First-principles data

At the r²SCAN level, rock-salt SrO in Fm-3m shows a cell volume per atom of 17.3 Å³/atom. When SrO (Fm-3m) is measured, the volume is 17.18 Å³/atom (diffraction).
At the MACE-MPA-0 (machine-learned potential) level, Sn2GePb5 in Pmm2, orthorhombic shows a cell volume per atom of 38.1 Å³/atom.
At the MACE-MPA-0 (machine-learned potential) level, SnZnN2 in P3m1, trigonal shows a cell volume per atom of 14.0 Å³/atom.
According to r²SCAN, monoclinic NiP2 in C2/c, monoclinic has a cell volume per atom of 14.7 Å³/atom. Measurements on it find a volume of 14.50 Å³/atom (diffraction).